Simulation summary

ZrTi2W3N6 (P3m1) by PET-OMAD-S (machine-learned potential) => cell volume per atom 10.1 Å³ per atom
wurtzite GeSi (P6_3mc), uniaxially strained by -4.5% along [11-20] by vdW-DF-C09 => softest optical mode frequency at q = 0 (negative if unstable) 62.16 cm-1
monoclinic Al4As5Ga4P3 (Pm) by PW91 => me* 0.15 m_e
InAlN2 (P-4m2), on the lattice of GaAlN2 by HSE03 => computed lowest direct bandgap 2.851 eV [experiment: Al0.5In0.5N (alloy, wurtzite, P63mc): optical gap = 2.56 eV (film, sputtered on sapphire, degenerate n-type 10^20-10^21 cm-3, Burstein-Moss shifted)]
CaCu5-type Co5Y by AM05 => cell volume per atom 13.1 Å³ per atom [experiment: volume = 14.06 Å³/atom (diffraction)]
CsRbSnF6 (P3m1) by HSE06@PBE => computed band-gap energy 7.82 eV
NiPt (R-3m) by DFT (PBEsol) => cell volume per atom 13.0 Å³ per atom
tetragonal CuO (P4_2/mmc), biaxially strained by +3% in the (001) plane by DFT (PBE) => cell volume per atom 11.8 Å³ per atom [experiment: unstrained CuO (C2/c): volume = 10.11 Å³/atom (diffraction)]
tetragonal CrMoNi2 (P4/mmm) by PET-MAD-S 1.6 (machine-learned potential) => cell volume per atom 11.8 Å³ per atom
rhombohedral HgSeTeZn (R3m), constrained to the CdZnSeTe lattice by DFT (PBE) => computed band-gap energy 0.00 eV
FeCo2PtB4 (Pm) by PET-OMat-S (machine-learned potential) => cell volume per atom 8.6 Å³ per atom
trigonal K2Mg2PSb (P3m1) by DFT (PBE) => elastic stiffness constant C44 2.24 GPa, Poisson's ratio (Hill) 0.329